PBE+D3(BJ) run on 4Hc-tantalum(IV) selenide in P6₃mc, 2D sheet, thickness of 2 layers finished: density of states within about 0.2 eV of the Fermi level = 0.782 states/eV per atom
DFT (LDA) run on Ge4Si in C2/m, Ga substituting for Ge (site 4 of 4), 1 in 24 (remark: doubtful) finished: substitution energy = 0.08 eV
DFT (PBEsol) run on ThCoSi₃ (thorium cobalt silicide) in I4mm, neutral Co vacancy (VCo), 25-site supercell, all Δμ = 0 relative to the elemental phases finished: formation energy = 3.04 eV
DFT (PBEsol) run on CdBrI, 2D sheet, biaxially strained in-plane by -0.8% (remark: doubtful) finished: ionization potential = 6.37 eV
DFT (PBE) run on TiSiGe in F222, (1 1 0)-oriented surface, slab thickness = 4.2 Å (remark: doubtful) finished: work function = 3.65 eV
DFT (PBEsol) run on cubic tin monotelluride finished: lattice constant a = 6.276 Å, density = 6.620 g/cm³, mean distance to the nearest neighbour = 3.138 Å, shortest distance between two atoms = 3.138 Å [observed: a = 6.3 Å (rock salt), density 6.45 g/cm³ (298 K)]
AM05 run on rock-salt ZrN in Fm-3m, neutral Zr vacancy, 32-atom cell finished: density of states within about 0.4 eV of the Fermi level = 0.322 states/eV per atom
LDA+SOC run on 1T-PtSe2 in P-3m1, sheet, 1 layer finished: electron affinity = 4.60 eV
DFT (r2SCAN) run on alpha-quartz silicon(IV) oxide in P3₂21 finished: calculated smallest direct gap = 6.751 eV [observed: SiO2 (P42/mnm): optical gap 8.75 eV (single crystal, 290 K, optical absorption threshold)]
DFT (PBEsol) run on Mo-Al compound MoAl₅ in P6₃22 finished: density of states within about 0.4 eV of the Fermi level = 0.206 states/eV per atom
MACE-MPA-0 (machine-learned potential) run on Fe3CoPt5Ni3 in P2/m finished: bulk modulus = 215 GPa
DFT (LDA) run on strontium monosilicide (SrSi), (100)-oriented slab, thickness ≈ 9 Å, Sc substituted for the outermost Sr finished: work function = 4.10 eV
MACE-MPA-0 (machine-learned potential) run on Cu-Ni-Sn compound Cu₂NiSn in Pmmn, (1 0 0)-oriented surface, slab thickness = 4.3 Å finished: surface energy = 0.86 J/m²
PET-MAD-S 1.6 (machine-learned potential) run on bismuth trisulfide (Bi₂S₃), 2D sheet finished: highest zone-centre vibration of the computed cell = 304.2 cm⁻¹
DFT (PBEsol) run on Rh-Co compound RhCo in P6₃/mmc, (101̄0)-oriented surface, slab thickness = 4.5 Å finished: density of states within about 0.2 eV of the Fermi level = 1.405 states/eV per atom, spin polarisation near the Fermi level = -33.47 %, largest spin moment on one atom = 1.911 μB
WC run on ordered Nb₀.₅Ta₀.₅Mo in Fm3̄m, (1 1 0)-oriented surface, slab thickness = 6.8 Å finished: density of states within about 0.2 eV of the Fermi level = 1.147 states/eV per atom
DFT (PBEsol) run on TiZnTe₄ (titanium zinc telluride) in P2/m finished: volume = 27.1 Å³ per atom
MACE-MPA-0+D3(BJ) (machine-learned potential) run on BaCaHfSnO₆ in I4̄ finished: volume = 13.6 Å³ per atom
DFT (PBEsol) run on lanthanum scandium oxide (LaScO₃) in C2/m finished: volume = 16.0 Å³ per atom [observed: LaScO3 (Pnma): volume 13.31 Å³/atom (diffraction)]
DFT (PBEsol) run on ordered Mg₀.₅Zn₀.₅O in Cm, neutral O vacancy (VO) (site 2 of 6), 36-site supercell, all Δμ = 0 relative to the elemental phases finished: formation energy = 5.41 eV
DFT (LDA) run on ZrTiN2 in P4/mmm, (110) surface, 6.6 Å film (remark: doubtful: it includes the strain energy of another functional's geometry) finished: surface energy = 1.72 J/m²
DFT (PBE) run on ReSTe in I4̄m2, neutral H interstitial (Hᵢ), 24-site supercell, all Δμ = 0 relative to the elemental phases finished: formation energy = 1.43 eV
HSE06@PBE run on monoclinic ZrO2 in P21/c, (001) surface, 10.6 Å film finished: ionization potential = 8.37 eV
r2SCAN+D3(BJ) run on Nb₂SeS₃Br₄ in Cm, 2D sheet, thickness of 2 layers finished: cleavage energy = 0.27 J/m²